Computed values

Formula  Space group  Case  Method  Computed VBM–CBM gap [eV]  experiment
MgCl₂  -  atomically thin sheet  PBE  6.0  -
TiSrO₃  P4mm  under 15 GPa  LAK  2.6  TiSrO3 (perovskite) at ambient pressure: band gap 3.2 eV (approximate value)
rock-salt SnS  -  +2% equibiaxial strain in (001), other strain components zero  PBE  0.0  unstrained SnS (Pnma): band gap 1.06 eV (single crystal, 300 K, indirect, XPS and IPES)
Sn₃HfO₈  Amm2  -  PBE0@PBE  3.8  -
SrPbBiTaO6  Amm2  Amm2 order with 100% unlike pairs  WC  1.3  -
Th  Im-3m  -  PBEsol  0.0  Th (Fm-3m): band gap 0 eV (a metal, no gap)
AlAgSc₂  F4̄3m  -  rev-vdW-DF2  0.0  -
alpha-GeSe  Pnma  -4.5% uniaxial deformation along [001]  rev-vdW-DF2  0.5  unstrained GeSe (Pnma): band gap 1.2 eV (optical)
MoW₃Se₃Te₅  Pm  -0.8% uniaxial deformation along [010]  LDA  0.0  -
tetragonal perovskite TiBaO₃  -  (001) biaxial strain, ε = -0.75%  PBE  1.8  unstrained TiBaO3 (tetragonal, P4mm): band gap 3.3 eV
ScSbSe₂Te  R3m  -  GW (G0W0 from PBE)  0.9  -
Pb4SSe2Te  Cm  -  PBEsol  0.3  -
GaIn₂YAs₄  Pmm2  -  r2SCAN  0.0  -
MoWSi₄  C2/m  +1.5% uniaxial deformation along [001]  LDA  0.0  -
PtZrSe₄  -  atomically thin sheet  HSEsol  1.5  -
ZnCdMg₆O₈  P4/mmm  (001) biaxial strain, ε = +0.75%  PBE  1.3  -